FeGaI6 (iron gallium iodide) [#8] (at 2 gigapascals) was studied in DFT-r2SCAN, where its net moment equals 0.62 μB per atom. Within PET-OMat-S+D3(BJ) (machine-learned potential), C5H5BrClN [#29] (at 1 gigapascals) is found to have a volume of 11.7 Å³ per atom. In the lab, C5H5BrClN (Pca21) at ambient pressure shows a volume of 12.89 Å³/atom (297 K, diffraction). Within DFT-PBEsol, Mg4Pt2GaGe [P-6m2] (remark: doubtful: two programs disagree under PBEsol) is found to have a refractive index at 193 nm of 1.222. NbMoTe4 (niobium molybdenum telluride) [#164] (+2% (0001) biaxial strain) was studied in DFT-HSE06, where its density of states within about 0.4 eV of the Fermi level equals 0.343 states/eV per atom. HfMn2As2 (hafnium manganese arsenide) [#139] (+0.5% (110) biaxial strain) was studied in PET-OMat-S (machine-learned potential), where its volume equals 15.1 Å³ per atom. Within DFT-PBEsol, AgAuGa2Se4 (silver gold gallium selenide) [#40] is found to have a volume of 24.8 Å³ per atom. C7Cl5N [Pc] was studied in HSE06+D3, where its volume equals 19.7 Å³ per atom. Ag2PtI3Br [#38] was studied in PET-OMat-S (machine-learned potential), where its volume equals 32.8 Å³ per atom. Within DFT-HSE06, the Mo-Ru-Ni compound MoRu2Ni [#123] is found to have an energy of formation of 0.01 eV per atom. Within PET-OMAD-S (machine-learned potential), Sn4PbGe3Se2Te6 [#6] is found to have an energy of formation of -0.25 eV per atom. Within r2SCAN+rVV10, CaNiO [P42/mmc] is found to have a volume of 14.2 Å³ per atom. the Fe-Zn-Cd compound Fe3ZnCd2 [#123] was studied in DFT-r2SCAN (remark: without LO-TO splitting), where its top optical phonon equals 243 cm⁻¹. Within WC, Nb2TaAl [P4/mmm] is found to have an elastic constant C13 of 123.9 GPa, an elastic constant C33 of 263.7 GPa, an elastic constant C44 of 68.13 GPa, a Poisson's ratio (Hill average) of 0.326, a longitudinal speed of sound in a polycrystal of 5.259 km/s and a transverse speed of sound in a polycrystal of 2.670 km/s. Within SevenNet-0 (machine-learned potential), La2P (lanthanum phosphide) [#139] (-0.75% (001) biaxial strain) is found to have a volume of 27.4 Å³ per atom. HfPtS3Te [#156] (uniaxial strain ∥ [0001]: +3%) was studied in r2SCAN+rVV10, where its lattice constant a equals 3.688 Å, its lattice constant c equals 11.97 Å, its density equals 7.032 g/cm³, its mean distance to the nearest neighbour equals 2.531 Å, its shortest distance from Hf to its first shell of neighbours equals 2.546 Å and its longest distance from Hf to its first shell of neighbours equals 2.563 Å. Pt2GeSi2 [#194] was studied in DFT-r2SCAN, where its volume equals 16.4 Å³ per atom.